[SevenNet-l3i5 (machine-learned potential)] Sn2TiN2O (I4/mmm): formation enthalpy = -0.6 eV atom⁻¹
[MACE-MPA-0 (machine-learned potential)] Al3Nb3C4 (P3m1): formation enthalpy = 0.0 eV atom⁻¹
[DFT-LDA] 6H-ZnS (P63mc), started as P63mc (form 2): formation enthalpy = -0.9 eV atom⁻¹ [observed: ZnS (F-43m): formation enthalpy -206 kJ/mol (298 K, thermochemical tables)]
[rev-vdW-DF2] Mo3SnTe8 (Pmm2): formation enthalpy = -0.1 eV atom⁻¹
[DFT (PBEsol)] Na2CaSe2 (Ibam): formation enthalpy = -1.3 eV atom⁻¹
[DFT (PBE)] ordered Cd0.5Zn0.5Se0.5Te0.5 (P3m1) (remark: doubtful: it includes the strain energy of another functional's geometry): formation enthalpy = -0.5 eV atom⁻¹
[PET-MAD-S 1.6+D3(BJ) (machine-learned potential)] copper indium selenide (CuInSe2), sheet: formation enthalpy = -0.3 eV atom⁻¹
[DFT (PBE)] tetragonal Mn3Ga: formation enthalpy = -0.1 eV atom⁻¹